| formula | space group | case | measured | theory | remark | result |
|---|---|---|---|---|---|---|
| Sr2Ag2SeSF2 | P4mm, no. 99 | - | - | HSE06 | - | calculated E_gap 2.12 eV |
| W23Sn3Bi3 | Pma2, no. 28 | - | - | r²SCAN+rVV10 | - | formation enthalpy 0.05 eV/atom |
| HfTaN | P4/nmm, no. 129 | (001)-oriented surface | - | RPBE | - | DFT (RPBE) adsorption energy for O* -0.16 eV |
| FeIrAl2 | I4/mmm | (100) surface | - | r2SCAN | - | work function φ 4.88 eV |
| MgHf3C2N2 | R-3m, no. 166 | - | - | r2SCAN | - | volume 11.9 Å^3/atom |
| Ti20SbS36 | P-3m1, no. 164 | - | - | r2SCAN | - | net magnetization 0.00 μB/atom |
| TlInTaWO6 | Imma, no. 74 | - | - | r2SCAN | - | volume 14.8 Å^3/atom |
| CsNb3O8 | P-1, no. 2 | - | - | HSE06 | - | volume 17.5 Å^3/atom |
| W3SeS5 | Cm, no. 8 | - | - | HSE06+D3 | - | net magnetization 0.00 μB/atom |
| Sm2Zr2O5SeS | P4/nmm, no. 129 | - | - | r2SCAN | - | shear modulus of elasticity 53 GPa; tensile modulus 140 GPa |
| Mg2BeZn3P4 | P-3m1, no. 164 | (0001)-oriented surface | - | the study of adsorption in HSE06+D4 (starting from r²SCAN's structures) | - | energy of adsorption of CO from the D4-corrected HSE06 hybrid functional -0.68 eV |
| Pd6Au3In | R-3m | (20-25) surface | - | r2SCAN | - | work function φ 5.09 eV |
| Sb2Te3 | Pnma | - | Sb2Te3 (phase not stated): band gap = 0.3 eV (thermal gap, slowly crystallized samples; zero gap also reported) | HSE06+D3 | - | calculated E_gap 0.63 eV |
| Ta3Se7 | P-3, no. 147 | - | - | r²SCAN+rVV10 | - | volume 23.8 Å^3/atom |
| Ce3Ni3Sb4 | I-43d, no. 220 | (110)-oriented surface | - | r2SCAN | on (110), next to Ce and Ni | r2SCAN energy of NH3 fragments coadsorbed on neighboring sites -0.81 eV |
| NH4CdCl3-type strontium hafnium selenide | - | neutral vacant selenium site, Se-rich conditions | - | r2SCAN | - | formation energy E_f 3.60 eV |
| Mn2Ir3Au2 | I4/mmm, no. 139 | (001)-oriented surface | - | r2SCAN | on (001), next to Au | r2SCAN activation energy for H2O dissociation from the gas phase 1.67 eV; E_a(H2O* dissociation, r2SCAN) 1.87 eV; H2O dissociation TS energy (r2SCAN) 1.67 eV; r2SCAN energy of H2O fragments coadsorbed on neighboring sites 1.42 eV |
| Cs10Mg7Zn3As10 | P-4m2, no. 115 | - | - | r²SCAN+rVV10 | - | density ρ 4.62 g cm⁻³; E_hull (compound itself excluded from the hull) 7 meV per atom; cohesive energy per atom 2.64 eV/atom |
| hexagonal Pd2Ge | P-62m | - | - | r2SCAN | - | formation enthalpy -0.52 eV/atom |
| Cs2K2Sr2Ti3Ta2O14F2 | Fmm2, no. 42 | - | - | r²SCAN+rVV10 | - | volume 13.7 Å^3/atom |
| OsPd11Au4Sn16 | C2/m, no. 12 | (11-1)-oriented surface | - | r2SCAN | - | E_surf 0.94 J m-2 |
| Mn3Co2As5 | P63/mmc | - | - | r2SCAN | - | compression modulus 86 GPa |
| tetragonal CsN3 | I4/mcm | C on N's site | - | the study of a defect (r²SCAN, along one configuration coordinate) | - | FWHM of the defect emission band at 300 K 0.52 eV; defect Huang-Rhys factor S 18.6 |
| Zr13N15 | C2/m, no. 12 | - | - | r2SCAN | - | volume 12.8 Å^3/atom |
| Mg2Al2S5 | P-3m1, no. 164 | - | - | r²SCAN+rVV10 | - | interlayer sliding barrier 1.56 meV/Å^2; interlayer slip barrier (harder-to-shear interface if there are two) 1.56 meV/Å^2 |
| Zr6GeBiN2 | Pmmn, no. 59 | - | - | PBEsol | - | shear modulus of elasticity 73 GPa; tensile modulus 188 GPa |
| Cu3Mn2Ta2O12 | Pn-3, no. 201 | - | - | r²SCAN+U | - | formation enthalpy -2.00 eV/atom |
| CaSnF6 | P-31c, no. 163 | - | - | rev-vdW-DF2 | - | net magnetization 0.00 μB/atom |
| BiGaTeO6 | P312, no. 149 | - | band gap = 3.49 eV (298 K, UV-vis diffuse reflectance) | HSE06 | - | calculated smallest direct gap 3.83 eV; bandgap calculated with spin–orbit coupling (SOC) 3.02 eV; density ρ 7.24 g cm⁻³; E_hull (compound itself excluded from the hull) -34 meV per atom |
| Mg6PdTi5Br36 | P321, no. 150 | - | - | HSEsol | - | net magnetization 0.00 μB/atom |
| ScAlHf2N2 | P63/mmc, no. 194 | neutral vacant nitrogen site, N-rich conditions | - | r2SCAN | - | formation energy E_f 4.46 eV |
| Ni8Al2Si | P4/mmm, no. 123 | - | - | r2SCAN | - | shear modulus of elasticity 88 GPa; tensile modulus 231 GPa |